DFT results

PBE+D3(BJ) gives S2 Se2 V1 W1 in P3m1, no. 156 (+1% biaxial strain in the (0001) plane) a relative change in the (0001) interplanar spacing of -0.358 %.
PET-OMat-S (machine-learned potential) gives Au4PbSiP4 in Amm2 (remark: without LO-TO splitting) a top zone-centre optical mode of 504 1/cm.
LDA predicts that Ag5 Ni1 Sn2 in Pmm2, no. 25 (+1.6% uniaxial strain along [001]) has a unit-cell parameter a of 4.560 Å, a b-axis length of 5.653 Å, a unit-cell edge length c of 5.185 Å, a ρ of 10.38 g cm⁻³, an average nearest-neighbor distance of 2.755 Å and a minimum distance from Sn to its nearest neighbors of 2.677 Å.
PBEsol predicts that Ag2 Al3 La1 in P6/mmm, no. 191 has a DOS near EF (about ±0.2 eV) of 0.300 states/eV per atom, a GH of 54.64 GPa, a Young's modulus (Voigt–Reuss–Hill average) of 137.0 GPa, an elastic tensor component C11 of 155.1 GPa, an elastic tensor component C12 of 55.15 GPa and an elastic tensor component C13 of 58.36 GPa.
rev-vdW-DF2 gives BN in Fmm2 (+2.4% uniaxial strain along [100], other dimensions held) a theoretical minimum direct band gap of 4.410 eV. As measured, BN (hexagonal layered, P63/mmc) has a smallest direct gap of 6.36 eV (film, 300 K, photocurrent excitation spectroscopy).
MACE-MPA-0 (machine-learned potential) predicts that Al5BN3P3 in Cm (remark: without LO-TO splitting) has a top zone-centre optical mode of 721 1/cm.
PW91 predicts that AlNO4 in P3221 has a theoretical minimum direct band gap of 5.824 eV.
PBE gives Sr2MgMoO6 in I4/m a theoretical electronic band gap of 2.19 eV. Measurements on Sr2MgMoO6 (I4/m) find a band gap of 2.7 eV (powder, diffuse reflectance).